First-principles data

Al$_{4}$P$_{3}$As (Cm, No. 8), (010) face, t$_{film}$ = 9.8 Å by DFT-HSE06 → ionization potential (IP) 6.1 eV
alpha-germanium monosulfide, sheet, number of layers: 1 by DFT-r2SCAN → ionization potential (IP) 5.2 eV; vs experiment: GeS (orthorhombic layered, Pnma): ionisation energy = 5.74 eV (XPS)
silicon dioxide, (100) film, slab thickness of about 8 Å by PBEsol+D3(BJ) → ionization potential (IP) 8.6 eV
Ga$_{8}$Se$_{5}$Te$_{2}$S, sheet by HSE06@PBE → ionization potential (IP) 6.1 eV
caesium calcium bromide (P6$_{3}$/mmc, No. 194), (10$\bar{1}$0) face, t$_{film}$ = 20.0 Å by DFT-r2SCAN → ionization potential (IP) 6.4 eV
HZO (I$\bar{4}$m2, No. 119), (100) face, t$_{film}$ = 4.0 Å by DFT-PBE → ionization potential (IP) 7.3 eV
yttrium scandium aluminum nitride Y$_{2}$ScAlN$_{4}$ (R3m, No. 160), (11$\bar{2}$0) face, t$_{film}$ = 4.9 Å by DFT-PBE → ionization potential (IP) 3.3 eV
bismuth(III) sulfide (R$\bar{3}$m, No. 166), sheet, 2-layer slab by r²SCAN+D3(BJ) → ionization potential (IP) 6.4 eV
lead tin oxide Pb$_{3}$SnO$_{4}$ (Pmm2, No. 25), sheet, number of layers: 1 by DFT-r2SCAN (remark: doubtful) → ionization potential (IP) 5.1 eV
rock-salt ScN (Fm-3m), (001) surface, 4.5 Å film by DFT-r2SCAN → ionization potential (IP) 3.4 eV
Pb$_{5}$SSe$_{2}$Te$_{2}$ (R3m, No. 160), (11$\bar{2}$0) face, t$_{film}$ = 6.6 Å by vdW-DF-C09 → ionization potential (IP) 4.6 eV
cadmium zinc oxide CdZn$_{3}$O$_{4}$ (Cm, No. 8), (010) face, t$_{film}$ = 5.0 Å by DFT-PBEsol → ionization potential (IP) 6.0 eV
BYNO (Fm$\bar{3}$m, No. 225), (110) face, t$_{film}$ = 6.0 Å by HSE06@PBE → ionization potential (IP) 6.2 eV
YTeF (R-3m), (11-20) surface, 8.2 Å film by DFT-PBEsol → ionization potential (IP) 4.7 eV
zinc-blende SiGe, (110) face, slab thickness 4.0 Å, H-passivated by HSE06@PBE → ionization potential (IP) 5.4 eV
WMoO6 (Pm), sheet, 2 layers by DFT-r2SCAN (remark: doubtful) → ionization potential (IP) 8.0 eV
magnesia, (0001) film, slab thickness of about 11 Å by HSE06@PBE → ionization potential (IP) 6.9 eV
layered hexagonal aluminum nitride (P6$_{3}$/mmc, No. 194), (11$\bar{2}$0) face, t$_{film}$ = 8.3 Å by DFT-HSE06 → ionization potential (IP) 5.5 eV; vs experiment: AlN (P63mc): ionisation energy = 9.5 eV (air-exposed epitaxial film, unchanged after sputter and anneal, synchrotron ARUPS)
KO$_{3}$Br, (11-20) film, approximately 12 Å thick, with Se on the outermost O sites by DFT-r2SCAN → ionization potential (IP) 6.1 eV
tungsten disulphide (P6$_{3}$/mmc, No. 194), sheet, 2-layer slab by DFT (LDA) → ionization potential (IP) 5.5 eV; vs experiment: WS2 (R3m): ionisation energy = 5.74 eV (film, 1 layer)
rubidium lanthanum chloride RbLaCl$_{4}$ (R$\bar{3}$m, No. 166), (11$\bar{2}$0) face, t$_{film}$ = 10.2 Å by DFT-PBE → ionization potential (IP) 6.9 eV
AlBN$_{2}$, substitutional zinc on the boron site in a sheet, 1 of 8 replaced by DFT-HSE06 → ionization potential (IP) 6.2 eV
MoWS4 (C2/m), sheet, 3 layers by DFT-r2SCAN → ionization potential (IP) 5.4 eV
cesium hexafluoroarsenate (R$\bar{3}$, No. 148), (11$\bar{2}$0) face, t$_{film}$ = 11.1 Å by DFT-PBEsol → ionization potential (IP) 9.1 eV
cadmium zinc oxide CdZnO$_{2}$ (P3m1, No. 156), (11$\bar{2}$0) face, t$_{film}$ = 10.1 Å by HSE06+D3(BJ) → ionization potential (IP) 6.6 eV
Ag2HgSiTe4 (I-42m), (100) surface, 9.4 Å film by HSEsol → ionization potential (IP) 5.7 eV
W$_{2}$SSe$_{3}$ (Pmc2$_{1}$, No. 26), sheet, 2-layer slab by DFT (LDA) (remark: doubtful) → ionization potential (IP) 5.6 eV
Mg5ZnO6 (C2/m), (100) surface, 6.3 Å film by DFT-r2SCAN → ionization potential (IP) 5.2 eV
BiSbTe$_{3}$ (Cm, No. 8), sheet, 2-layer slab by r²SCAN+D4 → ionization potential (IP) 4.9 eV
SnGeO$_{4}$ (I$\bar{4}$m2, No. 119), (100) face, t$_{film}$ = 7.8 Å by DFT-r2SCAN → ionization potential (IP) 7.0 eV
Ga$_{2}$AlPAs$_{2}$ (P3m1, No. 156), (11$\bar{2}$0) face, t$_{film}$ = 7.9 Å by SCAN → ionization potential (IP) 5.5 eV
HfZrPtS6, neutral Hf vacancy in a sheet, 36-atom cell by vdW-DF2 → ionization potential (IP) 6.6 eV